Simulation summary

Ti<sub>4</sub>GeC<sub>2</sub>P (P-6m2, no. 187) by PBEsol -> electron-phonon resistivity at 300 K 17.6 micro-ohm cm
PtPbSe (Pca2<sub>1</sub>, no. 29), on the lattice of PtSnSe by HLE17 -> density of states within about 0.4 eV of the Fermi energy 0.254 states/eV per atom
tetragonal Heusler Rh<sub>2</sub>CoSb by HSE06 -> density of states within about 0.2 eV of the Fermi energy 0.249 states/eV per atom, spin polarisation of the electronic states near the Fermi level -6.08 %, maximum local spin moment 2.319 Bohr magnetons; vs lab value: ordered moment = 1.95 μB (single crystal, for Co, 25 K, XMCD sum rules)
BSF (P2<sub>1</sub>/m, no. 11) by GW (G₀W₀@PBE) -> theoretical VBM–CBM gap 5.30 eV
Si3Ge2Sn (I-4m2) by PBEsol -> volume 22.9 Å^3/atom
Ti<sub>2</sub>Te (I4/mmm, no. 139) by r2SCAN -> electron-phonon resistivity at 300 K 21.0 micro-ohm cm
monoclinic NiP2 (C2/c), +1.5% biaxial strain in the (010) plane by PET-OMat-S (machine-learned potential) (remark: without LO-TO splitting) -> highest Γ-point phonon frequency 443 cm⁻¹
BaZn<sub>2</sub>AlGe (Fmm2, no. 42) by LDA -> volume 20.6 Å^3/atom